{"formula": "NiGeSe", "sg": "P2_13", "xc": "DFT-r2SCAN", "density [g/cc]": 7.15, "cohesive energy (E_coh) [eV atom⁻¹]": 3.98, "density of states at the Fermi level [per eV per atom]": 0.115}
{"formula": "rock-salt ScN", "experimental value": "volume = 11.39 Å³/atom (diffraction)", "xc": "PBEsol, at 300 K with vibrations", "finite-temperature volume V at 300 K (DFT-PBEsol, vibrations included) [Å³ per atom]": 11.26}
{"formula": "PbCs2GeBr6", "sg": "Fm-3m", "xc": "DFT-HSE06", "calculated bandgap energy [eV]": 1.49}
{"formula": "LuScB2O6", "sg": "P2_1/c", "xc": "DFT-r2SCAN", "density [g/cc]": 5.27, "energy relative to competing phases [meV atom⁻¹]": 12, "cohesive energy (E_coh) [eV atom⁻¹]": 7.07}
{"formula": "GaZnYO4", "sg": "R3m", "xc": "DFT-r2SCAN", "density [g/cc]": 5.56, "energy relative to competing phases [meV atom⁻¹]": 57, "cohesive energy (E_coh) [eV atom⁻¹]": 5.40}
{"formula": "In2Cd7Te10", "sg": "C2", "xc": "r²SCAN+rVV10", "magnetization M [μB per atom]": 0.00}
{"formula": "Na2AuBi", "sg": "Cmcm", "xc": "PET-OMAD, Reuss's bound at 300 K (on a structure that the potential relaxed and DFT didn't)", "Reuss bulk modulus at 300 K from a machine-learning interatomic potential [GPa]": 18}
{"formula": "lithium niobate-type MgGeO3", "experimental value": "MgGeO3 (ilmenite, R-3): density = 4.97 g/cm³", "xc": "r²SCAN+rVV10", "density [g/cc]": 5.13, "energy relative to competing phases [meV atom⁻¹]": 67, "cohesive energy (E_coh) [eV atom⁻¹]": 5.23}
{"formula": "La2Te", "sg": "P4/nmm", "xc": "r²SCAN+rVV10", "ΔHf [eV atom⁻¹]": -1.18}
{"formula": "SrH2", "sg": "Fm-3m", "experimental value": "SrH2 (Pnma): formation enthalpy = -180.3 kJ/mol, or -0.6229 eV/atom (298 K)", "xc": "r²SCAN+rVV10", "ΔHf [eV atom⁻¹]": -0.65}
{"formula": "RaS", "sg": "Cmcm", "xc": "a calculation of masses (PBEsol's bands fitted to HSE06's, without spin-orbit coupling)", "assured electron density-of-states effective mass (HSE06) [m0]": 0.51}
{"formula": "CdO", "sg": "P42/mnm", "experimental value": "CdO (Fm-3m): electron mass = 0.3 m_e", "xc": "a calculation of effective masses (r²SCAN on HSE06's structure, without spin-orbit coupling)", "average effective mass of holes [m0]": 0.61, "conduction-band density of states effective mass [m0]": 0.08, "m*e along the lightest axis [m0]": 0.06, "electron effective mass in the heaviest direction [m0]": 0.12, "energy of the next band above the CBM at the same k-point, relative to the CBM [eV]": 4.35, "DOS effective mass md* for holes [m0]": 1.09}